NbC (P63/mmc); PET-OMAD-S (machine-learned potential); volume: 12.9 Å³ per atom [experiment: NbC (Fm-3m): volume = 11.16 Å³/atom (diffraction)]
Pt₂CdZn (P4/mmm, No. 123); vdW-DF; density of states within about 0.2 eV of the Fermi level: 0.218 states/eV per atom; mean Fermi velocity: 10.95 10⁵ m/s
ZrGeO4 (I41/a); PBEsol; static dielectric constant: 18.7
Zn₂SeTe (P3m1, No. 156), -3.6% uniaxial strain along [0001]; PBE+D3(BJ); hole mass (harmonic mean over directions): 0.281 m_e
FePdB₂ (Amm2, No. 38); PET-OMat-S (machine-learned potential) (remark: without LO-TO splitting); highest zone-center phonon frequency: 722 cm⁻¹
Ba2GeO4 (I4/mmm); TASK; calculated band gap: 3.35 eV
Li₂ClI (P3m1, No. 156); PBEsol; volume: 25.7 Å³ per atom
FeNiB₂ (I-4m2, No. 119); MACE-MPA-0 (machine-learned potential); volume: 7.8 Å³ per atom
ZrTiS₂Se₂ (P3m1, No. 156); SevenNet-0+D3(BJ) (machine-learned potential); lowest optical phonon at the zone centre (negative if imaginary): 27.02 cm⁻¹
IrCo5 (Amm2), +2% biaxial strain in the (100) plane, other dimensions held; PBE; mean distance to the nearest neighbour: 2.528 Å; shortest distance from Co to its first shell of neighbours: 2.507 Å; longest distance from Co to its first shell of neighbours: 2.694 Å
Sr₂CeWS₆ (P4/mmm, No. 123), at 8 GPa; PBEsol; calculated band gap: 0.00 eV
Co₂ZrPt₂ (I4/mmm, No. 139); PBEsol; volume: 15.3 Å³ per atom
W₅Ge₄Si₆ (Cm, No. 8), -2% biaxial strain in the (001) plane; PBEsol; longest distance from Ge to its first shell of neighbours: 2.748 Å; strain normal to the (001) plane: 0.816 %
Hf₂N (P4₂/mnm, No. 136); optB88-vdW; density of states within about 0.2 eV of the Fermi level: 0.435 states/eV per atom
KSrCO₃F (P-6m2, No. 187), +3% uniaxial strain along [0001]; HSE06@PBE; calculated band gap: 5.89 eV [experiment: unstrained KSrCO3F (P-6m2): optical gap = 6.36 eV (single crystal, UV transmission cut-off wavelength)]
Ta3NbS7Se (P3m1), +3% biaxial strain in the (0001) plane; PBE+D3(BJ); lattice constant a: 3.418 Å; lattice constant c: 23.20 Å; density: 6.644 g/cm³; mean distance to the nearest neighbour: 2.500 Å; shortest distance from Se to its first shell of neighbours: 2.610 Å; longest distance from Se to its first shell of neighbours: 2.610 Å
NaFe₄Sb₁₂ skutterudite; PBE; volume: 22.9 Å³ per atom
Pd₂GeSi (P2₁/m, No. 11), +1.2% biaxial strain in the (001) plane; optB88-vdW; density of states within about 0.2 eV of the Fermi level: 0.241 states/eV per atom
Ta₆O₁₃ (C2/m, No. 12), +2.4% biaxial strain in the (001) plane, other dimensions held; PBE (remark: doubtful); energy relative to the unstrained cell: 20.24 meV/atom
GaSb (Cmcm, No. 63), on the lattice of InSb; PBEsol; density of states within about 0.4 eV of the Fermi level: 0.481 states/eV per atom
WVS₂Te₂ (P-6m2, No. 187); r2SCAN+rVV10; density of states within about 0.2 eV of the Fermi level: 0.212 states/eV per atom; spin polarisation near the Fermi level: -73.08 %; largest spin moment on one atom: 1.010 μB
Hg2ZnTe3 (C2), +1% uniaxial strain along [100], other dimensions held; LDA (remark: doubtful); mean electron effective mass: 0.23 electron masses
inverse trirutile Mn₂TeO₆ (P4₂/mnm, No. 136), -2% uniaxial strain along [110]; PBEsol; lattice constant a: 4.515 Å; lattice constant c: 9.152 Å; density: 5.938 g/cm³; mean distance to the nearest neighbour: 1.924 Å; shortest distance from Mn to its first shell of neighbours: 1.897 Å; longest distance from Mn to its first shell of neighbours: 1.947 Å [experiment: unstrained Mn2TeO6 (trirutile, P42/mnm): a = 4.608, c = 9.114 Å (powder, X-ray diffraction), density = 5.69 g/cm³ (powder, 293 K, pycnometry)]
TiN, -1% biaxial strain in the (001) plane; PBEsol; lowest optical phonon at the zone centre (negative if imaginary): 522.6 cm⁻¹